First-principles data

With DFT-PBEsol, we obtain for the Li-Mg-Ir-Sn compound LiMgIr$_4$Sn$_4$ (Pmm2, #25) (under biaxial strain of -1.5% in the (001) plane) an atomic volume of 18.1 Å³ per atom.
Calculations on Nb3ZrSi2Sn2 (P-6m2) with HSEsol (remark: doubtful) yield an electronic density of states near the Fermi level (within about 0.4 eV) of 0.407 states/eV per atom.
Calculations on CO$_2$ (Cmce, #64) (at a pressure of 4 GPa) with HSE06+D3(BJ) yield a calculated minimum direct energy gap of 9.419 eV.
Calculations on Ag$_3$POTe$_3$ (Cm, #8) with mBEEF (remark: doubtful: it includes the strain energy of another functional's geometry) yield a formation energy of -0.36 eV per atom.
With hybrid DFT (HSE06), we obtain for the cadmium silver bismuth antimonide Cd$_4$Ag$_4$Bi$_3$Sb (I4mm, #107) (keeping the Mg$_4$Ag$_4$Bi$_3$Sb lattice) an electronic density of states near the Fermi level (within about 0.4 eV) of 0.278 states/eV per atom.
Calculations on VAs (I41md) with SevenNet-0 (machine-learned potential) yield a formation energy of -0.37 eV per atom.
With HSE06+D3(BJ), we obtain for C$_6$H$_6$ (Pbca, #61) (under biaxial strain of +2.25% in the (010) plane) an atomic volume of 9.7 Å³ per atom. Measurements on unstrained C6H6 (Pbca) find a volume of 10.30 Å³/atom (150 K, diffraction).
With DFT (r2SCAN), we obtain for the cobalt iridium nickel silicide CoIrNiSi$_6$ (P3m1, #156) an electronic density of states near the Fermi level (within about 0.2 eV) of 0.225 states/eV per atom.
Calculations on the zirconium iron nickel antimonide Zr$_4$FeNiSb$_2$ (Pm, #6) with N12 yield an electronic density of states near the Fermi level (within about 0.2 eV) of 0.813 states/eV per atom.
Calculations on the zirconium silicide Zr$_3$Si (Pm$\bar{3}$m, #221) with DFT (r2SCAN) yield an electronic density of states near the Fermi level (within about 0.4 eV) of 0.996 states/eV per atom.
With hybrid DFT (HSE06), we obtain for the Pd-Ni-In compound Pd$_2$Ni$_3$In$_2$ (C2/m, #12) an electronic density of states near the Fermi level (within about 0.2 eV) of 0.389 states/eV per atom.
With r2SCAN+rVV10, we obtain for the vanadium manganese selenide V$_3$MnSe$_8$ (R$\bar{3}$m, #166) (remark: not the ground state) a formation energy of -0.80 eV per atom.